- U₂Mo₂C₃ (C2/m, monoclinic): DFT (r2SCAN) average volume per atom 14.4 Å3/atom
- LiGaGe₂As₄ (I-42m, tetragonal): hybrid DFT (HSE06) computed band-gap energy 0.47 eV
- MgMoO₄ (P-1, triclinic): DFT (r2SCAN) average volume per atom 17.7 Å3/atom; vs expt.: MgMoO4 (C2/m): volume 13.23 Å³/atom (293 K, diffraction)
- SrP (P-62m, hexagonal): hybrid DFT (HSE06) computed band-gap energy 1.14 eV
- MgBe₃SiN₄ (P4₂/m, tetragonal): r²SCAN with the gap of HSE06, with independent particles largest principal refractive index in the long-wavelength limit 2.08, oscillator energy in the single-oscillator model of refractive index dispersion 10.3 eV
- CaScInO₄ (Pnma, orthorhombic), wavelength: 193, thickness: 2000, diameter: 80, bias: 5, gap: HSE06, bands: semilocal: AMSET (on r²SCAN's bands) photodiode electron mobility μn 63.1 cm² V⁻¹ s⁻¹, μp in the photodiode 9.0 cm² V⁻¹ s⁻¹
- Mg₂Ti₃O₈ (P4₃32, cubic): PBE0 (remark: without LO-TO splitting) highest optical phonon frequency at Γ 778 cm^-1
- Bi6PoO12 (R-3), temperature: 900, bands: hse06, carriers: electrons, doping: 19: strained cells' levels (r²SCAN, without spin-orbit coupling) electron deformation potential 2.7 eV
- SrHfV₂O₈ (P-1, triclinic): r²SCAN+U average volume per atom 12.1 Å3/atom
- Cs₂AlTiO₃N (R3, rhombohedral): DFT (r2SCAN) total magnetic moment per atom 0.00 μB/atom
- Al2SiSe (I-42d): hybrid DFT (HSE06) total magnetic moment per atom 0.00 μB/atom
- K4SnSi7As12 (C2/c), temperature: 300: DFT (r2SCAN) lattice thermal conductivity along the most conductive direction at room temperature (BTE, r2SCAN) 1.17 W m-1 K-1, average lattice thermal conductivity κL at room temperature without isotope scattering (Boltzmann transport equation, r2SCAN) 0.93 W m-1 K-1, τ_4ph⁻¹/τ_tot⁻¹ for heat-carrying modes (r2SCAN-BTE, T = 300 K) 20.0 %, r2SCAN BTE mean free path Λ50 at 50% thermal conductivity accumulation at room temperature 11.6 nm, κ_lat along the a axis at room temperature from the phonon Boltzmann equation in r2SCAN 1.17 W m-1 K-1, κph(300 K) parallel to b from the Peierls–Boltzmann equation at the r²SCAN level 1.15 W m-1 K-1
- ordered Cd₀.₅Zn₀.₅P₂ (Cc, monoclinic): DFT (r2SCAN) compression modulus 64 GPa
- Cs2Ta3Ru2MoTe6 (Pm): DFT (r2SCAN) transport spin polarisation Pt (negative for minority spin) 0.00 %, lowest intraband plasma frequency over all polarization directions 0.19 eV, maximum plasma frequency (r2SCAN) 1.49 eV, ρ × λ 123.5 10⁻¹⁶ Ω m², ρλ along the best axis 50.8 10⁻¹⁶ Ω m², rms group velocity of electrons at the Fermi energy 1.84 10⁵ m/s
- Zn₃As₂S₆ (I-43m, cubic): DFT (r2SCAN) average volume per atom 23.7 Å3/atom
- La₂InN₃ (C2/c, monoclinic): HSE06, on the structure from r²SCANh ion-clamped dielectric constant from the HSE06 hybrid functional 7.17
- TbPbSn2 (P4/mmm), (110) surface: r²SCAN+rVV10 surface energy per unit area 0.70 J/m²
- SrCoRhO₄ (Pnma, orthorhombic): DFT (r2SCAN) compression modulus 192 GPa
- EuTa₂WS₆ (Amm2, orthorhombic), temperature: 300: Boltzmann equation in the hybrid HSE06 (remark: without scattering by spins) orientationally averaged κph at room temperature from the BTE with HSE06 force constants 8.46 W m-1 K-1, lattice contribution to the thermal conductivity at room temperature, minimized over direction (Boltzmann equation, HSE06 hybrid functional) 2.01 W m-1 K-1, κL anisotropy (max/min) at room temperature from the HSE06 phonon BTE 6.21
- Lu₂ZnS₄ (R-3m, rhombohedral): DFT (r2SCAN) E_f -1.92 eV/atom
- PdSe₅ (R-3, rhombohedral), temperature: 300: Boltzmann equation in PET-MAD, on a structure that the potential relaxed and DFT didn't phonon ⟨Γ/ω⟩ at room temperature (MLIP, BTE) 12.24 %
- K₂FeGeO₄ (Pca2₁, orthorhombic): r²SCAN+U average volume per atom 15.6 Å3/atom
- CaThSe2 (R-3m): DFT (r2SCAN) compression modulus 74 GPa
- ZnMo₃Te₂Se₂ (P-1, triclinic): r²SCANh computed band-gap energy 1.30 eV